According to DFT (PBEsol), hexagonal lithium phosphide (P63/mmc) (under biaxial strain of +1% in the (11-20) plane) (remark: without LO-TO splitting) has a top optical phonon of 475 cm⁻¹.

At the SevenNet-0 (machine-learned potential) level, ScSn2TaO6 (Pmm2) (remark: without LO-TO splitting) shows a top optical phonon of 755 cm⁻¹.

At the DFT (PBEsol) level, tetragonal TiTaRuCu intermetallic (P4mm) (remark: without LO-TO splitting) shows a top optical phonon of 275 cm⁻¹.

According to SevenNet-0 (machine-learned potential), ZrGe2Si3N8 (C2) (remark: without LO-TO splitting) has a top optical phonon of 915 cm⁻¹.

According to PET-MAD-S 1.6 (machine-learned potential), AlCNb2 MAX phase (P63/mmc) (remark: without LO-TO splitting) has a top optical phonon of 615 cm⁻¹.

At the PET-OMat-S (machine-learned potential) level, sphalerite zinc selenide (remark: without LO-TO splitting) shows a top optical phonon of 195 cm⁻¹. Experiment gives it a highest zone-centre phonon of 205 cm⁻¹ (zinc blende, powder, 300 K, Raman scattering).

At the optB88-vdW level, trigonal WMo2 intermetallic (P-3m1) (remark: without LO-TO splitting) shows a top optical phonon of 231 cm⁻¹.

According to SevenNet-0 (machine-learned potential), rhombohedral scandium cadmium indium oxide (ScCdInO4) (R3m) (remark: without LO-TO splitting) has a top optical phonon of 533 cm⁻¹.

According to DFT (PBE), RbInZr2O6 (I-42m) (at 6 GPa) (remark: without LO-TO splitting) has a top optical phonon of 780 cm⁻¹.

According to MACE-MPA-0 (machine-learned potential), SbPbPO6 (P312) (remark: without LO-TO splitting) has a top optical phonon of 707 cm⁻¹.

At the rev-vdW-DF2 level, trigonal HfSSe (P3m1) (+3% [0001]/[1-100] shear strain) (remark: without LO-TO splitting) shows a top optical phonon of 299 cm⁻¹.

At the PBE+D3(BJ) level, tetragonal zinc tin oxide (ZnSnO2) (P4mm) (remark: without LO-TO splitting) shows a top optical phonon of 518 cm⁻¹.